Crystal & Symmetry & Case & Method & Remark & Result & measured \\
\hline
antifluorite Mg2Ge & Fm-3m & - & DD-r2SCANH & - & calculated widest gap near the Fermi level 0.680 eV; calculated gap between filled and empty levels 0.680 eV & band gap = 0.57 eV (optical indirect gap) \\
CoNi2Sb & P4/mmm & Pb substituting for Sb, 1 in 8 & PBEsol & - & substitution energy 1.38 eV & - \\
At1 Fr1 & Pm$\bar{3}$m, No. 221 & neutral native Fr interstitial, 32-atom cell & HSE06 & doubtful: the k-mesh, or the interpolation on it, may be too coarse & calculated widest gap near the Fermi level 3.088 eV & - \\
O6 Ru1 Sr1 Te1 & P312, No. 149 & N at the O position, 1 in 18 & N12 & doubtful & calculated widest gap near the Fermi level 1.100 eV & - \\
delafossite AgInO$_{2}$ & R$\bar{3}$m, No. 166 & Sb at the Ag position, 1 in 7 & MS0 & - & calculated widest gap near the Fermi level 0.606 eV; calculated gap between filled and empty levels 0.000 eV & undoped AgInO2 (3-layer polytype, R-3m): band gap = 2.1 eV (powder, diffuse reflectance) \\
NbCrN & P4/nmm & (110) surface, 4.2 Å film & optB88-vdW & doubtful: it includes the strain energy of another functional's geometry & surface energy 2.28 J/m² & - \\
Ca2NiCuSn4 & Amm2 & - & OFR2 & - & density of states within about 0.2 eV of the Fermi level 0.376 states/eV per atom & - \\
Y2AuP2O & C2/m & (110) surface, 11.5 Å film & PBEsol & - & ionization energy 3.45 eV & - \\
Mg3Pd5AuZn3 & Imm2 & - & PBEsol & - & transverse speed of sound in a polycrystal 2.452 km/s; elastic Debye temperature 333.1 K & - \\
S3 Se1 Sn4 Te4 & P3m1, No. 156 & neutral Te monovacancy (site 1 of 4), 36-atom cell, from the pure elements & r2SCAN+D3(BJ) & doubtful: the cells may differ in a second way, such as a distortion that only some of them made, so their differences needn't come from the stated change & formation energy 0.46 eV & - \\
Ag1 I1 Te1 & C2/m, No. 12 & (010) surface, 8.4 Å film & LDA & - & work function 5.38 eV & - \\
Cu1 Pd1 Sn1 & I4/mmm, No. 139 & neutral Sn-on-Cu antisite defect, 30-atom cell & PBEsol & - & density of states within about 0.4 eV of the Fermi level 0.326 states/eV per atom & - \\